monoclinic PoTeSe4 in C2 by HSE06+D3(BJ) => volume 26.9 Å³ per atom
orthorhombic LaPtPdAu in Pmmm by vdW-DF3-opt1 => volume 19.2 Å³ per atom
tetragonal ScZrCoZn in P4mm by HSE06 hybrid DFT => volume 17.8 Å³ per atom
chalcopyrite-type CuPN2, -3.6% axial strain in the [001] direction by PET-OMat-S+D3(BJ) (machine-learned potential) => volume 9.4 Å³ per atom
rhombohedral WSTe in R3m, biaxially strained by +2% in the (0001) plane by rVV10 => volume 23.1 Å³ per atom
tetragonal CuAl3As2S2 in P-4m2 by DFT (PBEsol) => volume 20.3 Å³ per atom
rhombohedral RbFeF6 in R-3m by r2SCAN meta-GGA => volume 15.2 Å³ per atom
BiSe in Fm-3m by MACE-MPA-0 (machine-learned potential) => volume 28.9 Å³ per atom; vs experiment: volume 26.87 Å³/atom (diffraction)
SnS2 in Fd-3m by CHGNet 0.3.0 (machine-learned potential) => volume 24.8 Å³ per atom
rhombohedral K5AuP2 in R-3m by DFT (PBEsol) => volume 29.4 Å³ per atom; vs experiment: K5AuP2 (P63/mmc): volume 32.18 Å³/atom (diffraction)
tetragonal Sc2FeCuCo4C2 in I4/mmm by SevenNet-l3i5 (machine-learned potential) => volume 11.3 Å³ per atom
BaLaNO in R3m by HSE06 hybrid DFT => volume 19.8 Å³ per atom
hexagonal YPdIn in P-62m by DFT-LDA => volume 20.4 Å³ per atom
orthorhombic BaTl2Se4 in Cccm by TM => volume 31.5 Å³ per atom
rhombohedral Ti2B in R3m by r2SCAN+SOC => volume 13.3 Å³ per atom
rhombohedral Rb3SbF6 in R3 by r2SCAN meta-GGA => volume 20.6 Å³ per atom
cubic MnGa in P213 by AM05 => volume 13.0 Å³ per atom
Zn3CdSe4 in Amm2 by HISS+SOC => volume 25.3 Å³ per atom
Al2NP in Pmn21, +1% biaxial strain in the (001) plane by r2SCAN meta-GGA => volume 14.8 Å³ per atom
tetragonal ScSbSe in I4/mmm by HSE06 hybrid DFT => volume 22.9 Å³ per atom
Ba2TiMnSe6 in P-3m1, +2.25% biaxial strain in the (0001) plane by HSE06 hybrid DFT (remark: not the ground state) => volume 27.1 Å³ per atom
rhombohedral thallium bismuth sulfide in R-3m, pressure: 1 GPa by DFT (PBEsol) => volume 25.6 Å³ per atom; vs experiment: TlBiS2 (R-3m) at ambient pressure: volume 26.59 Å³/atom (295 K, diffraction)
triclinic InSn in P-1 by HSE06 hybrid DFT => volume 27.0 Å³ per atom
monoclinic Cu2CdGeSe3Te in Cm, +0.5% axial strain in the [010] direction by r2SCAN meta-GGA => volume 24.5 Å³ per atom